First-principles data

GdTiO3 (Pnma) / PBEsol (remark: doubtful) / lattice constant a: 5.619 Å / lattice constant b: 7.642 Å / lattice constant c: 5.340 Å / density: 7.332 g/cm³ / mean distance to the nearest neighbour: 2.062 Å / shortest distance between two atoms: 1.994 Å; vs experiment: a = 5.701, b = 7.674, c = 5.403 Å (290 K, X-ray diffraction, on the paper's own axes)
YNi2Zn (Pmma, no. 51), Pd_Ni center (11-fold site), with 25% palladium / BEEF-vdW / density of states within about 0.4 eV of the Fermi level: 0.696 states/eV per atom
Pb2CdSe3 (P-3m1) / PET-OMat-S (machine-learned potential) / elastic constant C44: 22.36 GPa / Poisson's ratio (Hill average): 0.337 / longitudinal speed of sound in a polycrystal: 3.120 km/s / transverse speed of sound in a polycrystal: 1.548 km/s / elastic Debye temperature: 170.7 K
ScAuSn (P63mc), (10-10) surface, 3.9 Å film / PBEsol / density of states within about 0.2 eV of the Fermi level: 1.199 states/eV per atom
Sr3InRhO6 (R-3c, no. 167) / r2SCAN-L / theoretical widest gap near the Fermi level: 1.905 eV / theoretical gap between filled and empty levels: 1.905 eV
ScNbO4(110) surface (C2/m, no. 12), 7.4 Å thin film / HISS+SOC / ionization energy: 8.7 eV
Ta2IrB2 (P4/mbm, no. 127), neutral Ir_Ta center, 30-atom supercell, referenced to the pure elements / r²SCAN / formation energy: 1.5 eV
Ba2YOsO6 (Fm-3m, no. 225) / HSE06 (remark: not the ground state) / magnetic moment: 0.3 μB per atom
Y6Cu6InGe2 (C2/m, no. 12) / PBEsol / formation energy: -0.5 eV per atom
Cs2ZnSi (Cmcm, no. 63) / PET-MAD-S 1.6 (machine-learned potential) (remark: without LO-TO splitting) / highest zone-center phonon: 352 cm⁻¹
RbYbO2 (R-3m, no. 166), S_O center, substitution level 1/14 / r²SCAN / lattice constant a: 3.469 Å / lattice constant c: 19.77 Å / mean distance from the doped site to its 3 nearest neighbours: 2.657 Å / change in volume per atom: 4.362 %
TaTi2O6(001) surface (P42/mnm, no. 136), 17.9 Å thin film / PBEsol / magnetic moment: 0.0 μB per atom